First-principles data

Calculations on the (110) surface of TiMoSi4 [F222] (8.2 Å film) with PBE yield a work function of 4.24 eV. With PBEsol, we obtain for the (0001) surface of corundum-type Ga2O3 (6.7 Å thick layer) an ionization potential of 7.21 eV. Calculations on the (010) surface of C5Hf2Ta3 [Immm] (9.0 Å thick layer) with PBE yield a work function of 3.72 eV. With PBEsol, we obtain for Nb2Ti2C3N [I4/mmm] a volume of 10.4 Å³/atom. With PBEsol, we obtain for CaF2 [Fm-3m] a lattice constant a of 5.412 Å, a density of 3.271 g/cm³, a mean distance to the nearest neighbour of 2.344 Å and a mean distance from Ca to its 8 nearest neighbours of 2.344 Å. Experimentally, it has a = 5.451 Å and a density of 3.2 g/cm³ (fluorite, colorless). With PET-MAD-S 1.6 (machine-learned potential), we obtain for neutral V_Ti in Al4TiW [Amm2] (supercell size: 36 atoms, reference: pure elements) a formation energy of 2.22 eV. With WC, we obtain for the (111) surface of Al (9.3 Å thick layer) a work function of 4.07 eV. In experiments on it, the work function is 4.25 eV (fcc, (111) face). With PBE0@PBE, we obtain for the (11-20) surface of In2AsP [P3m1] (6.3 Å film) a theoretical band gap of 2.41 eV. Calculations on the (11-20) surface of CGe2Si3 [P3m1] (5.5 Å thick layer) with PBEsol yield a work function of 4.84 eV. Calculations on Sr [Im-3m] with PBEsol yield a lattice constant a of 4.666 Å, a density of 2.864 g/cm³, a mean distance to the nearest neighbour of 4.041 Å and a mean distance from Sr to its 8 nearest neighbours of 4.041 Å. Experiment gives Sr (Im-3m) a = 4.85 Å (γ (bcc), high-temperature phase) and a density of 2.52 g/cm³ (γ, bcc, high-temperature phase, actual measurement temperature unclear). With r2SCAN, we obtain for the (010) surface of AlInGa4P4As2 [Cm] (17.8 Å film) an ionization potential of 5.41 eV. With r²SCAN+D3(BJ), we obtain for a 2D sheet of Hf3SSe3Te2 [Cm] (1 ML) a formation energy of -1.33 eV/atom. Calculations on AgCuTi2 [P4mm] with PBEsol yield a volume of 15.1 Å³/atom. Calculations on the (010) surface of ordered InSb0.5As0.5 [Cm] (20.1 Å thick layer) with PBEsol yield an electron affinity of 4.35 eV. Calculations on the (110) surface of O4RhTa [I4_1md] (9.5 Å thick layer) with PBEsol yield an ionization potential of 6.49 eV. Calculations on Ga6N5P [P31m] with MACE-MPA-0 (machine-learned potential) yield a bulk modulus of 115 GPa. Calculations on a neutral O vacancy (next to 6 Sr) in Sr2CaO3 [P-3m1] (under -2.4% of biaxial strain in the (0001) plane ({111} on the underlying cubic axes), 24-atom cell, from the pure elements) with LDA (remark: doubtful: it includes the strain energy of another functional's geometry) yield a formation energy of 7.07 eV. Calculations on the (100) surface of Ge3Si2Sn [I-4m2] (4.1-Å-thick slab passivated with hydrogen) with HSEsol yield a theoretical smallest direct gap of 2.098 eV. With SevenNet-l3i5 (machine-learned potential), we obtain for neutral Ag_As (next to 6 Ag and 3 Na) in Ag6As4Na3P2Sc3 [P321] (supercell size: 36 atoms, reference: pure elements) a formation energy of 0.83 eV. Calculations on the (110) surface of InN [F-43m] (7.1 Å film) with PBE yield an ionization potential of 5.26 eV. Calculations on the (11-20) surface of CGeSi2 [P3m1] (5.1 Å thick layer) with PBEsol yield a surface energy of 0.72 J/m2. With PBEsol, we obtain for neutral V_P (site 1 of 6) in ordered In0.5Ga1.5BP3 [P3m1] (calculated in a cell of 36 atoms) a largest spin moment on one atom of 0.128 μB. Calculations on AsCaCdCl [P-6m2] with PBE yield a volume of 29.4 Å³/atom. Calculations on AlBNSb [P3m1] with PBEsol yield a volume of 14.4 Å³/atom.